formula, space group, theory, V/N [A^3/atom], expt.
Ge, P43212, HSEsol, 20.1, volume 20.45 Å³/atom (diffraction)
Rb₂NiAs₂, "Cmcm, No. 63", DFT-r2SCAN, 29.1, -
Cu₂IrO₅, "P-3m1, No. 164", DFT-r2SCAN, 10.9, -
cotunnite HfO2, Pnma, r2SCAN+rVV10, 9.8, HfO2 (P21/c): volume 11.53 Å³/atom (diffraction)
Zr3Ti2Mn3, P6/mmm, DFT-r2SCAN, 17.8, -
Ag₂TaSbO₆, "R3, No. 146", r2SCAN+rVV10, 13.5, -
CrSi (chromium monosilicide), "Cmcm, No. 63", DFT-r2SCAN, 13.1, CrSi (P213): volume 12.33 Å³/atom (diffraction)
ScNbO₄ (scandium niobate), "Pnc2, No. 30", r2SCAN+U, 11.7, -